We ran r2SCAN on Mo<sub>2</sub>In<sub>2</sub>C (P6<sub>3</sub>/mmc) (under biaxial strain of +2% in the (0001) plane, other dimensions fixed) and found that its N(E) within ~0.2 eV of E<sub>F</sub> is 0.530 states/eV per atom, its strain energy per atom is 12.64 meV per atom and its average in-plane stress (tensile positive) is 5.876 GPa.

We ran optB88-vdW on CuZnGa<sub>2</sub> (Cmcm) (biaxial ε<sub>∥</sub> = -1%, (010) plane) and found that its N(E) within ~0.2 eV of E<sub>F</sub> is 0.243 states/eV per atom.

When NbPdAg (I4mm) is calculated with r2SCAN (remark: doubtful: the average over energy may be far from the value at the Fermi level itself, and can even change the other way), the N(E) within ~0.2 eV of E<sub>F</sub> is 0.542 states/eV per atom.

When CrCo<sub>5</sub> (P4/mmm) is calculated with PBEsol, the N(E) within ~0.2 eV of E<sub>F</sub> is 1.340 states/eV per atom, the spin polarization near the Fermi level is -34.52 % and the maximum atom-resolved spin moment is 1.592 μB.

When O'3-NaNiO2 (C2/m) (+0.75% biaxial strain in the (001) plane) is calculated with LDA, the N(E) within ~0.2 eV of E<sub>F</sub> is 0.359 states/eV per atom, the average Fermi velocity is 1.436 10⁵ m/s, the spin polarization near the Fermi level is 92.77 %, the maximum atom-resolved spin moment is 0.687 μB, the strain energy per atom is 1.042 meV per atom and the average in-plane stress (tensile positive) is 2.356 GPa. Experiment gives unstrained NaNiO2 (monoclinic Jahn-Teller distorted layered structure, C2/m) an ordered moment of 1 μB (powder, for Ni, neutron diffraction).

We ran r2SCAN on Ni<sub>2</sub>Pd (P2/m) and found that its N(E) within ~0.2 eV of E<sub>F</sub> is 0.993 states/eV per atom, its spin polarization near the Fermi level is -72.76 % and its maximum atom-resolved spin moment is 0.920 μB.

When SnSiC3 (R3m) is calculated with LDA, the N(E) within ~0.2 eV of E<sub>F</sub> is 0.132 states/eV per atom.

When Ta<sub>3</sub>Mn<sub>2</sub>Ag (P4/mmm) (keeping the Hf<sub>3</sub>Mn<sub>2</sub>Ag lattice) is calculated with PBEsol, the N(E) within ~0.2 eV of E<sub>F</sub> is 0.837 states/eV per atom.

When Au<sub>2</sub>PbGa<sub>2</sub> (P6<sub>3</sub>/mmc) is calculated with LDA (remark: doubtful), the N(E) within ~0.2 eV of E<sub>F</sub> is 0.343 states/eV per atom.

We ran LDA on Sn<sub>2</sub>CdBi<sub>2</sub> (I4/mmm) and found that its N(E) within ~0.2 eV of E<sub>F</sub> is 0.515 states/eV per atom.

We ran MS2 on Ir<sub>7</sub>Hg (Fm-3m) (biaxial ε<sub>∥</sub> = -1%, (111) plane) and found that its N(E) within ~0.2 eV of E<sub>F</sub> is 0.980 states/eV per atom, its strain energy per atom is 6.614 meV per atom and its average in-plane stress (tensile positive) is -7.378 GPa.

When Mn<sub>2</sub>IrNi<sub>3</sub>Ga<sub>2</sub> (P-4m2) is calculated with HSE06, the N(E) within ~0.2 eV of E<sub>F</sub> is 0.196 states/eV per atom, the spin polarization near the Fermi level is -12.59 % and the maximum atom-resolved spin moment is 3.958 μB.

We ran PBEsol on Ag<sub>3</sub>In<sub>2</sub> (P-3m1) and found that its N(E) within ~0.2 eV of E<sub>F</sub> is 0.260 states/eV per atom.

We ran BLYP on Ni4PdAl3 (P4/mmm) and found that its N(E) within ~0.2 eV of E<sub>F</sub> is 0.456 states/eV per atom.

When CV2 (P-3m1) (+1% biaxial strain in the (11-20) plane) is calculated with PBEsol, the N(E) within ~0.2 eV of E<sub>F</sub> is 0.527 states/eV per atom, the average Fermi velocity is 2.095 10⁵ m/s, the strain energy per atom is 3.299 meV per atom and the average in-plane stress (tensile positive) is 4.944 GPa.

We ran LDA on CsCl-type RhMn and found that its N(E) within ~0.2 eV of E<sub>F</sub> is 0.793 states/eV per atom, its average Fermi velocity is 4.266 10⁵ m/s, its spin polarization near the Fermi level is 65.04 %, its polycrystalline shear modulus in the Voigt-Reuss-Hill approximation is 100.7 GPa, its polycrystalline Young's modulus (Hill) is 263.4 GPa and its C<sub>11</sub> is 317.5 GPa.

We ran WC on CrSi (P21/c) and found that its N(E) within ~0.2 eV of E<sub>F</sub> is 0.693 states/eV per atom.

When LaY<sub>4</sub> (R-3m) is calculated with PBEsol, the N(E) within ~0.2 eV of E<sub>F</sub> is 1.433 states/eV per atom, the polycrystalline shear modulus in the Voigt-Reuss-Hill approximation is 24.19 GPa, the polycrystalline Young's modulus (Hill) is 60.20 GPa, the C<sub>11</sub> is 77.96 GPa, the C<sub>12</sub> is 22.12 GPa and the C<sub>13</sub> is 18.02 GPa.

When V<sub>3</sub>Re<sub>2</sub>Al (P4/mmm) is calculated with SOGGA, the N(E) within ~0.2 eV of E<sub>F</sub> is 0.862 states/eV per atom, the spin polarization near the Fermi level is 25.09 % and the maximum atom-resolved spin moment is 0.565 μB.

We ran PBEsol on SrIr2B2 (Fddd) (+1.5% biaxial strain in the (001) plane) and found that its N(E) within ~0.2 eV of E<sub>F</sub> is 0.188 states/eV per atom, its strain energy per atom is 5.308 meV per atom and its average in-plane stress (tensile positive) is 3.681 GPa.

When Al<sub>3</sub>Cu<sub>4</sub> (I4/mmm) (keeping the Ti<sub>3</sub>Cu<sub>4</sub> lattice) is calculated with LDA, the N(E) within ~0.2 eV of E<sub>F</sub> is 0.184 states/eV per atom.

We ran HSE12s on D019 Ni<sub>3</sub>In (pressurized to 12 GPa) and found that its N(E) within ~0.2 eV of E<sub>F</sub> is 0.284 states/eV per atom, its spin polarization near the Fermi level is -34.92 % and its maximum atom-resolved spin moment is 0.787 μB.

When HfTiP (P-62m) is calculated with PBEsol, the N(E) within ~0.2 eV of E<sub>F</sub> is 0.865 states/eV per atom.

When In2Ga7 (P-31m) is calculated with r2SCAN (remark: doubtful), the N(E) within ~0.2 eV of E<sub>F</sub> is 0.313 states/eV per atom.